Simulation summary

crystal  symmetry  functional  bulk modulus K [GPa]  expt.
CaS$_4$Sr$_2$Y  P2/m  DFT (r2SCAN)  65  -
Sb$_2$ScTi$_2$Zr  I4mm  DFT (r2SCAN)  106  -
BiF$_2$Sr$_2$  I4/mmm  DFT (r2SCAN)  46  -
C$_{12}$H$_8$CoN$_4$O$_2$  P2$_1$/c  r2SCAN+rVV10  27  -
NdP (neodymium phosphide)  Fm$\bar{3}$m  DFT (r2SCAN)  82  -
Cs$_2$LiNbS$_4$  P$\bar{1}$  r2SCAN+rVV10  20  -
Nb$_5$Ta$_4$W  P4/mmm  DFT (r2SCAN)  197  -
Ca$_6$OSn$_2$  P$\bar{3}$m1  DFT (r2SCAN)  41  -
Rh$_2$RuSc$_4$  R$\bar{3}$m  DFT (r2SCAN)  115  -
C$_2$H$_5$N$_4$O$_3$PZn  P2$_1$/c  r2SCAN+rVV10  22  -
Ag$_2$AsBiSr$_2$  P$\bar{6}$m2  r2SCAN+rVV10  48  -
SnS (tin monosulfide)  Amm2  r2SCAN+rVV10  26  SnS (Pnma): bulk modulus 36.6 GPa (synchrotron powder XRD under pressure)
C$_2$Nb$_2$V  C2/m  DFT (r2SCAN)  235  -
AlCrO$_6$Sn  P4$_2$nm  r2SCAN+U  223  -
Ta3NbV8  P3m1  DFT (r2SCAN)  207  -
MgTeO4  P21/c  DFT (r2SCAN)  148  -